Computed values

N12 gives Mg2Zr2Zn (No. 139) an average DOS within approximately ±0.2 eV of the Fermi level of 0.665 states/eV per atom.
PET-OMAD-S (machine-learned potential) predicts that Hf4CuGeC2 (P-6m2) has a lowest Γ-point phonon frequency excluding acoustic modes (imaginary reported as negative) of 46.14 cm^-1.
AM05 predicts that TeSeO4 (No. 20) has a directionally averaged hole effective mass (harmonic mean) of 2.276 m0.
r2SCAN meta-GGA predicts that HfIrCu (No. 63) (-0.75% biaxial strain in the (010) plane) has a unit-cell parameter a of 4.160 Å, a lattice parameter b of 9.174 Å, a unit-cell parameter c of 5.019 Å, a density ρ of 15.06 g cm⁻³, an avg. NN distance rNN of 2.602 Å and a smallest first-neighbour distance of hafnium of 2.703 Å.
TASK gives ZnAlPS (No. 160) (+1% biaxial strain in the (10-10) plane) a calculated minimum direct band gap of 3.434 eV.
MACE-MPA-0+D3(BJ) (machine-learned potential) predicts that Li3TaSSe3 (No. 160) (remark: without LO-TO splitting) has a highest optical phonon frequency at Γ of 431 cm^-1.
MACE-MPA-0 (machine-learned potential) predicts that Co5AlIn2 (I4/mmm) has a G_Hill of 68.20 GPa, a Hill Young's modulus EH of 178.3 GPa, a maximum phonon frequency at Γ (simulation cell) of 292.4 cm^-1, a ν_VRH of 0.307, a longitudinal wave speed cL in a polycrystal of 5.355 km/s and a polycrystalline shear wave velocity of 2.826 km/s.
r²SCAN+SOC predicts that Zr4RhCu (No. 65) has an E_form of -0.37 eV/atom.
DFT (PBEsol) predicts that Na4RaP2 (R-3m) (remark: doubtful) has a low-frequency dielectric constant of 23.0.
PET-OMat-S (machine-learned potential) predicts that Sr2CaSSe2 (No. 15) has a polycrystalline shear wave velocity of 2.754 km/s and an elastic Debye temperature θD of 296.9 K.
HSE06 hybrid DFT predicts that MoRuNi2 (No. 119) has a cell volume per atom of 12.3 Å³ per atom.
r2SCAN meta-GGA predicts that NiCu2 (No. 164) (+2.25% uniaxial strain along [11-20], other dimensions held) has an avg. NN distance rNN of 2.489 Å, a smallest first-neighbour distance of nickel of 2.489 Å and a d_max from Ni to its first coordination shell of 2.549 Å.
r2SCAN meta-GGA gives AgHg2InSe4 (No. 121) a density ρ of 6.771 g cm⁻³, an avg. NN distance rNN of 2.634 Å, a unit-cell parameter a of 6.167 Å, a unit-cell parameter c of 12.12 Å and a mean bond length between the In site and its 4 nearest neighbours of 2.612 Å.
evGW0@r²SCAN gives ZnSiO3 (Amm2) a calculated minimum direct band gap of 6.170 eV.
r2SCAN meta-GGA gives GeSi7 (No. 6) a cell volume per atom of 20.4 Å³ per atom.
r²SCAN+D3(BJ) predicts that As2SnSe5 (No. 1) has an E_form of -0.17 eV/atom.
r2SCAN meta-GGA predicts that LiTaOsSi (F-43m) has an E_form of -0.54 eV/atom.
DFT (PBEsol) predicts that Rb2AgIrCl6 (I4/m) has a G_Hill of 7.01 GPa, a Hill Young's modulus EH of 19.70 GPa, an elastic stiffness coefficient c11 of 54.35 GPa, an elastic stiffness coefficient c12 of 30.39 GPa and an elastic stiffness coefficient c13 of 29.74 GPa.
r2SCAN meta-GGA predicts that Ag2HgGeSe2Te2 (No. 42) (-3% uniaxial strain along [100]) has a unit-cell parameter a of 8.381 Å, a lattice parameter b of 8.859 Å, a unit-cell parameter c of 12.56 Å, a density ρ of 6.423 g cm⁻³, an avg. NN distance rNN of 2.554 Å and a smallest first-neighbour distance of selenium of 2.399 Å.
r2SCAN meta-GGA predicts that LaSF (No. 187) has a G_Hill of 42.68 GPa, a Hill Young's modulus EH of 111.2 GPa, an elastic stiffness coefficient c11 of 187.1 GPa, an elastic stiffness coefficient c12 of 109.4 GPa and an elastic stiffness coefficient c13 of 31.26 GPa.
BEEF-vdW gives Ni9In2Sb (No. 164) an E_form of -0.10 eV/atom.
r2SCAN meta-GGA predicts that In2AlGa3As4P2 (Cm) has a directionally averaged hole effective mass (harmonic mean) of 0.156 m0 and a mixing energy relative to InAl2As2P and InGa2As2P in the P3m1 structure of -2.469 meV per atom.
r²SCAN+D3(BJ)-ATM predicts that Li7TaO6 (No. 146) (-2.4% uniaxial strain along [0001]) has a calculated minimum direct band gap of 5.244 eV.
DFT (PBEsol) predicts that RbCrSe2 (No. 119) has a lowest Γ-point phonon frequency excluding acoustic modes (imaginary reported as negative) of 75.21 cm^-1.
r²SCAN+rVV10 gives Ba4CuAu (No. 10) a cell volume per atom of 40.0 Å³ per atom.
vdW-DF-cx predicts that Hf5Pd3 (No. 123) has an E_form of -0.54 eV/atom.
DFT (PBEsol) gives ZrCo2As2 (No. 139) a net magnetic moment μ of 0.23 μB/atom.
MACE-MPA-0 (machine-learned potential) predicts that SrCa2SnO (No. 123) (remark: without LO-TO splitting) has a highest optical phonon frequency at Γ of 281 cm^-1.
PBE0 predicts that TiAuAl (No. 216) (on the lattice of ZrAuAl) has a calculated minimum direct band gap of 2.023 eV.
PET-OMAD-S (machine-learned potential) gives B2 LuZn (No. 221) a cell volume per atom of 20.1 Å³ per atom. In the lab, it shows a volume of 21.27 Å³/atom (diffraction).
SOGGA11 predicts that NbMo4Pt2Al (P-4m2) has an average DOS within approximately ±0.2 eV of the Fermi level of 0.802 states/eV per atom.
DFT-LDA gives TiIr5P (P4/mmm) an average DOS within approximately ±0.2 eV of the Fermi level of 0.523 states/eV per atom.